Simulation summary

NiRuSi$_{2}$ (space group No. 31)
functional: GGA-PBEsol
volume: 12.6 Å³ per atom

ordered AlP$_{0.5}$As$_{0.5}$ (11-20) surface (space group No. 160), thickness t = 9.9 Å
functional: PBE+D3(BJ)
computed smallest direct gap: 1.252 eV

indium(III) nitride (InN)
functional: MACE-MPA-0+D3(BJ) (machine-learned potential)
volume: 15.8 Å³ per atom
experiment: volume 15.39 Å³/atom (diffraction)

ordered Sc$_{0.75}$In$_{0.25}$N (space group No. 221)
functional: GGA-PBE
volume: 12.0 Å³ per atom

Janus SSeSn
functional: PET-MAD-S 1.6+D3(BJ) (machine-learned potential)
volume: 24.4 Å³ per atom

N$_{3}$Sc$_{2}$Y (space group No. 63), C incorporated on the N sublattice (next to 4 Sc and 2 Y), with 8.33% carbon
functional: optB88-vdW
remark: doubtful
net spin moment of the cell: 0.181 μB
largest spin moment on one atom: 0.048 μB

ordered Sn$_{0.5}$Si$_{0.5}$O$_{2}$ (space group No. 14)
functional: MACE-MPA-0 (machine-learned potential)
formation energy: -2.22 eV per atom

4H-carbon (0001) surface, H-terminated 8.3 Å slab
functional: GGA-PBEsol
ionization energy: 3.57 eV

antifluorite magnesium plumbide (111) surface, thickness t = 15.9 Å
functional: GGA-PBEsol
surface energy: 0.45 J/m²

ordered In$_{0.5}$Al$_{0.5}$Te (space group No. 187)
functional: HSE06@PBE
computed band gap: 1.00 eV

L21 Cu$_{2}$InLu, Ag incorporated on the In sublattice, on 1 of 8 sublattice sites
functional: GGA-PBE
substitution energy: 0.72 eV

IrO$_{8}$Ru$_{3}$ (space group No. 47)
functional: MACE-MPA-0 (machine-learned potential)
formation energy: -1.12 eV per atom